DFT results

intermetallic ReCoIn (I4mm) was studied in r2SCAN, where its C12 equals 107.6 GPa, its C13 equals 151.6 GPa, its C33 equals 245.7 GPa, its C44 equals 80.82 GPa, its maximum atom-resolved spin moment equals 0.838 Bohr magnetons and its Poisson's ratio (Hill) equals 0.322. intermetallic FeCo₂Ni (P4/mmm) (on the lattice of WCo2Ni) was studied in r2SCAN, where its C12 equals 148.3 GPa, its C13 equals 158.2 GPa, its C33 equals 195.3 GPa, its C44 equals 138.2 GPa, its maximum atom-resolved spin moment equals 2.980 Bohr magnetons and its Poisson's ratio (Hill) equals 0.341. Within BEEF-vdW, intermetallic Ti₂CoMg (F4̄3m) (remark: doubtful) is found to have a C12 of 84.78 GPa, a C44 of 28.24 GPa, a maximum atom-resolved spin moment of 0.913 Bohr magnetons, a Poisson's ratio (Hill) of 0.403, a polycrystalline P-wave velocity of 4.959 km s⁻¹ and a speed of sound (shear waves, polycrystal) of 1.999 km s⁻¹. Within BEEF-vdW, CuFe2Si (Fm-3m) is found to have a C12 of 174.8 GPa, a C44 of 121.2 GPa, a maximum atom-resolved spin moment of 1.297 Bohr magnetons, a Poisson's ratio (Hill) of 0.357, a polycrystalline P-wave velocity of 5.934 km s⁻¹ and a speed of sound (shear waves, polycrystal) of 2.798 km s⁻¹. Within PBEsol, intermetallic ZrCo₃ (Pm3̄m) is found to have a C12 of 162.6 GPa, a C44 of 105.2 GPa, a maximum atom-resolved spin moment of 0.986 Bohr magnetons, a Poisson's ratio (Hill) of 0.326, a polycrystalline P-wave velocity of 5.776 km s⁻¹ and a speed of sound (shear waves, polycrystal) of 2.936 km s⁻¹. CoAu2Pd (P4/mmm) was studied in PBEsol, where its C12 equals 157.3 GPa, its C13 equals 175.1 GPa, its C33 equals 218.8 GPa, its C44 equals 90.07 GPa, its maximum atom-resolved spin moment equals 1.827 Bohr magnetons and its magnetocrystalline anisotropy per atom (positive favours an easy axis over an easy plane) equals -0.083 meV atom⁻¹. intermetallic MnGa₂ (I4/mmm) was studied in PBEsol, where its C12 equals 166.3 GPa, its C13 equals 109.6 GPa, its C33 equals 194.4 GPa, its C44 equals 115.9 GPa, its maximum atom-resolved spin moment equals 1.017 Bohr magnetons and its Poisson's ratio (Hill) equals 0.357. intermetallic MnRhAgSn (F4̄3m) was studied in PBEsol, where its C12 equals 144.9 GPa, its C44 equals 72.20 GPa, its maximum atom-resolved spin moment equals 3.813 Bohr magnetons and its Poisson's ratio (Hill) equals 0.422. 1T-MnTe₂ (P3̄m1) was studied in vdW-DF-cx, where its C12 equals 19.40 GPa, its C13 equals 32.75 GPa, its C33 equals 55.25 GPa, its C44 equals 16.35 GPa, its maximum atom-resolved spin moment equals 3.413 Bohr magnetons and its Poisson's ratio (Hill) equals 0.318. In the lab, MnTe2 (cubic, Pa-3) shows an ordered moment of 5 μB (for Mn, 4.2 K). intermetallic VRuCoAl (P4mm) (on the lattice of VRuCoGa) was studied in PBEsol, where its C12 equals 179.2 GPa, its C13 equals 145.8 GPa, its C33 equals 383.8 GPa, its C44 equals 109.9 GPa, its maximum atom-resolved spin moment equals 0.666 Bohr magnetons and its Poisson's ratio (Hill) equals 0.289. intermetallic CrRu (Pm3̄m) was studied in r2SCAN, where its C12 equals 202.1 GPa, its C44 equals 116.9 GPa, its maximum atom-resolved spin moment equals 2.610 Bohr magnetons and its Poisson's ratio (Hill) equals 0.376. Within PBEsol, intermetallic FeAlSn (I4mm) (on the lattice of FeAlGe) is found to have a C12 of 237.7 GPa, a C13 of 206.7 GPa, a C33 of 414.6 GPa, a C44 of 153.8 GPa, a maximum atom-resolved spin moment of 0.888 Bohr magnetons and a Poisson's ratio (Hill) of 0.345. Within PBEsol, intermetallic CoPt₂Pd (P4/mmm) is found to have a C12 of 130.1 GPa, a C13 of 193.0 GPa, a C33 of 337.8 GPa, a C44 of 118.5 GPa, a maximum atom-resolved spin moment of 1.967 Bohr magnetons and an orbital magnetic moment μL of the most magnetic species of 0.054 Bohr magnetons. the manganese titanium antimonide MnTiSb₂ (P3̄m1) was studied in PBEsol, where its C12 equals 55.48 GPa, its C13 equals 67.13 GPa, its C33 equals 120.8 GPa, its C44 equals 93.81 GPa, its maximum atom-resolved spin moment equals 3.056 Bohr magnetons and its Poisson's ratio (Hill) equals 0.260. Within PBEsol, KPrS2 (R-3m) is found to have a C12 of 23.41 GPa, a C13 of 24.14 GPa, a C33 of 62.87 GPa, a C44 of 24.20 GPa, a maximum atom-resolved spin moment of 1.977 Bohr magnetons and a Poisson's ratio (Hill) of 0.247. HfMnIrRh (F-43m) was studied in SOGGA11, where its C12 equals 164.1 GPa, its C44 equals 91.66 GPa, its maximum atom-resolved spin moment equals 3.880 Bohr magnetons, its Poisson's ratio (Hill) equals 0.363, its polycrystalline P-wave velocity equals 4.320 km s⁻¹ and its speed of sound (shear waves, polycrystal) equals 2.006 km s⁻¹. Within PBEsol, FeIr2Ga (Fm-3m) (at 6 GPa) is found to have a C12 of 253.3 GPa, a C44 of 141.7 GPa, a maximum atom-resolved spin moment of 3.043 Bohr magnetons, a Poisson's ratio (Hill) of 0.353, a polycrystalline P-wave velocity of 5.048 km s⁻¹ and a speed of sound (shear waves, polycrystal) of 2.403 km s⁻¹. Within PBEsol, intermetallic MnPdGa₂ (P4/mmm) (remark: not the ground state) is found to have a C12 of 67.94 GPa, a C13 of 133.3 GPa, a C33 of 193.2 GPa, a C44 of 71.37 GPa, a maximum atom-resolved spin moment of 2.208 Bohr magnetons and a magnetocrystalline anisotropy per atom (positive favours an easy axis over an easy plane) of 0.129 meV atom⁻¹. Within r2SCAN, the iron indium silicide Fe₂InSi (P4/mmm) (remark: doubtful: it relaxed to a cell whose proportions differ from the given one's by over 8%) is found to have a C12 of 105.6 GPa, a C13 of 102.5 GPa, a C33 of 181.6 GPa, a C44 of 52.93 GPa, a maximum atom-resolved spin moment of 2.040 Bohr magnetons and a Poisson's ratio (Hill) of 0.319. Within PBEsol, InSbTe₂ (P4/mmm) is found to have a C12 of 58.96 GPa and a C44 of 9.39 GPa. intermetallic Mn₂AlGa (P4/mmm) was studied in PBEsol, where its C12 equals 119.0 GPa, its C13 equals 118.0 GPa, its C33 equals 172.1 GPa, its C44 equals 120.6 GPa, its maximum atom-resolved spin moment equals 2.381 Bohr magnetons and its Poisson's ratio (Hill) equals 0.264. MnFe2Cd (P4/mmm) was studied in PBEsol, where its C12 equals 144.4 GPa, its C13 equals 104.9 GPa, its C33 equals 188.7 GPa, its C44 equals 84.31 GPa, its maximum atom-resolved spin moment equals 3.201 Bohr magnetons and its magnetocrystalline anisotropy per atom (positive favours an easy axis over an easy plane) equals -0.050 meV atom⁻¹. Within PBEsol, MnTe (P63/mmc) (remark: not the ground state) is found to have a C12 of 36.89 GPa, a C13 of 25.93 GPa, a C33 of 62.62 GPa, a C44 of 41.39 GPa, a maximum atom-resolved spin moment of 3.519 Bohr magnetons and a Poisson's ratio (Hill) of 0.227. Experiment gives it an ordered moment of 4.62 μB (for Mn, at 2 K, by neutron diffraction, on a single crystal). the chromium cadmium carbide Cr₂CdC (R3m) was studied in PBEsol, where its C12 equals 83.45 GPa, its C13 equals 97.51 GPa, its C33 equals 286.0 GPa, its C44 equals 85.52 GPa, its maximum atom-resolved spin moment equals 0.396 Bohr magnetons and its Poisson's ratio (Hill) equals 0.244. Within PBEsol, the iron sulfide FeS (P6̄m2) (remark: not the ground state) is found to have a C12 of 85.10 GPa, a C13 of 55.69 GPa, a C33 of 184.2 GPa, a C44 of 48.53 GPa, a maximum atom-resolved spin moment of 2.160 Bohr magnetons and a Poisson's ratio (Hill) of 0.286. In the lab, FeS (hexagonal) shows an ordered moment of 4 μB (for Fe, neutron diffraction). Within LDA, B2 FeRh is found to have a C12 of 191.0 GPa, a C44 of 121.0 GPa, a maximum atom-resolved spin moment of 2.933 Bohr magnetons, a Poisson's ratio (Hill) of 0.340, a polycrystalline P-wave velocity of 5.555 km s⁻¹ and a speed of sound (shear waves, polycrystal) of 2.733 km s⁻¹. In the lab, FeRh (Pm-3m) shows an ordered moment of 3.17 μB (CsCl type, for Fe, ferromagnetic state above 320 K, near-equiatomic). Within r2SCAN, the gadolinium zinc silicide GdZnSi (P6̄m2) is found to have a C12 of 55.89 GPa, a C13 of 40.14 GPa, a C33 of 135.8 GPa, a C44 of 66.94 GPa, a maximum atom-resolved spin moment of 7.176 Bohr magnetons and a Poisson's ratio (Hill) of 0.192. Within PBEsol, MgNbCo2 (Fm-3m) is found to have a C12 of 132.0 GPa, a C44 of 89.29 GPa, a maximum atom-resolved spin moment of 0.580 Bohr magnetons, a Poisson's ratio (Hill) of 0.307, a polycrystalline P-wave velocity of 6.106 km s⁻¹ and a speed of sound (shear waves, polycrystal) of 3.223 km s⁻¹. MnNiSn (F-43m) was studied in PBEsol, where its C12 equals 81.44 GPa, its C44 equals 43.74 GPa, its maximum atom-resolved spin moment equals 3.257 Bohr magnetons, its Poisson's ratio (Hill) equals 0.325, its polycrystalline P-wave velocity equals 4.606 km s⁻¹ and its speed of sound (shear waves, polycrystal) equals 2.343 km s⁻¹. Within PBEsol, intermetallic HfPdFeGa (F4̄3m) (remark: not the ground state) is found to have a C12 of 159.3 GPa, a C44 of 72.41 GPa, a maximum atom-resolved spin moment of 0.975 Bohr magnetons, a Poisson's ratio (Hill) of 0.376, a polycrystalline P-wave velocity of 4.536 km s⁻¹ and a speed of sound (shear waves, polycrystal) of 2.020 km s⁻¹. intermetallic NbRuCoGa (F4̄3m) (on the lattice of NbRuCoAl) was studied in PBEsol, where its C12 equals 209.5 GPa, its C44 equals 104.3 GPa, its maximum atom-resolved spin moment equals 0.816 Bohr magnetons, its Poisson's ratio (Hill) equals 0.372, its polycrystalline P-wave velocity equals 5.681 km s⁻¹ and its speed of sound (shear waves, polycrystal) equals 2.566 km s⁻¹. GdAu2Mg (Fm-3m) (on the lattice of GdAu2Li) was studied in r2SCAN, where its C12 equals 84.04 GPa, its C44 equals 6.35 GPa, its maximum atom-resolved spin moment equals 7.129 Bohr magnetons, its Poisson's ratio (Hill) equals 0.447, its polycrystalline P-wave velocity equals 3.126 km s⁻¹ and its speed of sound (shear waves, polycrystal) equals 0.970 km s⁻¹.